Formula	Space group	System	Functional	Atomic volume [Å3/atom]	lab value
ordered Ta$_{0.5}$Nb$_{0.5}$O$_{2}$	Cmmm, #65	-	PBEsol	11.7	-
AlBNAs	P-6m2	-	PBE+D3(BJ)	14.9	-
WTiGe$_{2}$	Pmm2, #25	-	PET-MAD-S 1.6 (machine-learned potential)	15.7	-
Ag2InGaTe4	Ama2	-1% biaxial strain in the (001) plane	PET-OMAD-S (machine-learned potential)	31.7	-
ZrTaW2Si8	C222	-2% uniaxial strain along [100]	PBEsol	14.1	-
HfSn$_{3}$Se$_{8}$	P$\bar{4}$m2, #115	pressurized to 8 GPa	PBE+D3(BJ)	23.0	-
EuErLuO4	Pnma	-	PBE+U	14.3	-
InTe	Fm-3m	at 1 GPa	PBE	30.2	InTe (Fm-3m) at ambient pressure: volume = 29.22 Å³/atom (diffraction)
3C-SiC	F$\bar{4}$3m, #216	uniaxial [001] strain of -2.4%	MACE-MPA-0 (machine-learned potential)	10.5	unstrained SiC (F-43m): volume = 10.35 Å³/atom (diffraction)
ordered In$_{0.5}$Al$_{0.5}$As$_{0.5}$Sb$_{0.5}$	R3m, #160	uniaxial [0001] strain of -1.5%	PBE	29.6	-
bcc Cu	-	-	rev-vdW-DF2	11.8	Cu (Fm-3m): volume = 11.50 Å³/atom (diffraction)
Bi$_{2}$LuAlO$_{6}$	P4/mmm, #123	-	PBEsol	12.8	-
ordered CdSe$_{0.5}$Te$_{0.5}$	P3m1, #156	-	Stillinger-Weber (force field)	30.7	-
Ga$_{2}$Al$_{2}$GeO$_{8}$	C2/m, #12	pressurized to 1.5 GPa	PBEsol	10.2	-
InGa$_{2}$Sb$_{3}$	P6$_{3}$mc, #186	-	PBEsol	30.6	-
EuO	Fm-3m	-1% uniaxial strain along [111]	MACE-MPA-0 (machine-learned potential)	16.3	unstrained EuO (Fm-3m): volume = 17.01 Å³/atom (diffraction)